Computed values

1. Au2AsPO8 (space group C2), +3.6% uniaxial strain along [010]: DFT (PBEsol) (remark: doubtful: two programs disagree under PBEsol) calculated band gap 1.87 eV
2. tetragonal Sr2PtH4 (space group I4/mmm, tetragonal): PET-OMAD-S (machine-learned potential) lowest optical phonon at the zone centre (negative if imaginary) 84.07 cm⁻¹
3. cubic IrPdMg2 (space group Fm-3m, cubic): DFT-LDA formation energy -0.51 eV/atom
4. hexagonal CsBeAs (space group P-6m2, hexagonal): DD-RSH-CAM+SOC calculated smallest direct gap 1.773 eV
5. cubic NbPtCu4 (space group F-43m, cubic): DFT (PBEsol) calculated band gap 0.00 eV
6. rhombohedral BaAu2Ni (space group R-3m, rhombohedral): MACE-MPA-0 (machine-learned potential) elastic constant C44 13.68 GPa, Poisson's ratio (Hill average) 0.313, longitudinal speed of sound in a polycrystal 2.829 km/s, transverse speed of sound in a polycrystal 1.476 km/s, elastic Debye temperature 168.2 K
7. B3 beryllium sulphide, ε_biax = +1% in the (111) plane: HSE06+BSE refractive index at 589 nm with excitons 2.495
8. trigonal Zn2Al2Se5 (space group P-3m1, trigonal): r2SCAN+D3(BJ) electron effective mass 0.30 m_e
9. monoclinic RhInO4 (space group P2_1/c, monoclinic): DFT (PBEsol) density of states within about 0.4 eV of the Fermi level 0.646 states/eV per atom
10. orthorhombic MgTi2O5 (magnesium dititanate) (space group Cmcm, orthorhombic), lattice fixed to that of MgCr2O5: DFT (PBEsol) (remark: without LO-TO splitting) highest zone-center phonon 726 cm-1 [experiment: MgTi2O5 (Cmcm): highest zone-centre phonon 784 cm⁻¹ (at room temperature, by Raman spectroscopy, on a powder)]
11. Cu2HfSe3 (space group P21/m), on the lattice of Cu2HfS3: DFT (PBEsol) mean distance to the nearest neighbour 2.374 Å, mean distance from the Se site to its first shell of neighbours 2.428 Å
12. orthorhombic CaPb4S5 (space group Immm, orthorhombic): DFT (PBEsol) bulk modulus 60 GPa
13. rhombohedral CaYAsS (space group R3m, rhombohedral): RPA@r2SCAN formation energy -2.03 eV/atom
14. orthorhombic YCN2F (space group Cmcm, orthorhombic): PET-OMAD-S (machine-learned potential) shear modulus (Hill average) 50.92 GPa, Young's modulus (Hill average) 128.0 GPa, Poisson's ratio (Hill average) 0.257, longitudinal speed of sound in a polycrystal 6.044 km/s, transverse speed of sound in a polycrystal 3.455 km/s, elastic Debye temperature 506.1 K
15. rhombohedral ZnRhF6 (space group R-3, rhombohedral), ε_biax = +1.6% in the (0001) plane: SevenNet-0 (machine-learned potential) lowest optical phonon at the zone centre (negative if imaginary) 96.61 cm⁻¹
16. monoclinic MnNb2O6 (manganese niobate) (space group C2/m, monoclinic): DFT (PBEsol) largest spin moment on one atom 4.140 μB